[HSE06] KNdTe2 in R-3m (remark: 4f levels left out): theoretical band gap = 1.87 eV
[HSE06] HfNaO4Sc in Pmc2_1, No. 26: theoretical band gap = 5.83 eV
[HSE06] C2Cl9Sc5 in P-1, No. 2: theoretical band gap = 2.27 eV
[evGW0] La4O4Se3 in Amm2: theoretical band gap = 2.87 eV [measured: band gap = 1.89 eV (diffuse reflectance)]